Calculated properties

| Compound | Space group | Case | Theory | Remark | Result | measured |
|---|---|---|---|---|---|---|
| tetragonal In₆NiCuPd₄ | I4/mmm, no. 139 | - | r²SCAN+rVV10 | - | ΔH_f -0.40 eV per atom | - |
| monoclinic Sn₂Cu₂Rb₃Cs | Pm, no. 6 | +0.5% biaxial strain in the (010) plane | PET-OMat-S (machine-learned potential) | - | mean atomic volume 41.6 Å³ per atom | - |
| Mn3Fe4 | I4/mmm | - | MACE-MPA-0 (machine-learned potential) | - | lowest optical-branch frequency at the BZ center (negative for an imaginary mode) 113.0 cm-1 | - |
| tetragonal CuPt₄Mn₃ | P4/mmm, no. 123 | - | PBEsol | not the ground state | ΔH_f -0.22 eV per atom | - |
| orthorhombic NiCo₂ | Pnma, no. 62 | - | vdW-DF2 | - | magnetization M 1.25 μ_B/atom | - |
| AlB2-type MnB2 | P6/mmm | - | r2SCAN | not the ground state | electronic DOS in a window of about ±0.2 eV centered on the Fermi energy 0.411 states/eV per atom; average Fermi velocity 3.660 10⁵ m/s; near-E_F spin polarization 45.79 %; polycrystalline shear modulus in the Voigt-Reuss-Hill approximation 111.5 GPa; Young's modulus E in the Hill approximation 265.3 GPa; C11 464.8 GPa | - |
| Ni5AlSe2 | I4/mmm | - | r²SCAN+D3(BJ) | - | spectral reflectance at 589 nm 58.56 %; refractive index at 589 nm 2.759; k (589 nm) 3.536; refractive index at 193 nm 1.667; k (193 nm) 1.569 | - |
| monoclinic C₁₄H₁₀ | P2₁, no. 4 | at 3 GPa | MACE-MPA-0+D3(BJ) (machine-learned potential) | doubtful: it relaxed to a cell whose proportions differ from the given one's by over 8% | mean atomic volume 8.5 Å³ per atom | C14H10 (P21) at ambient pressure: volume = 10.09 Å³/atom (diffraction) |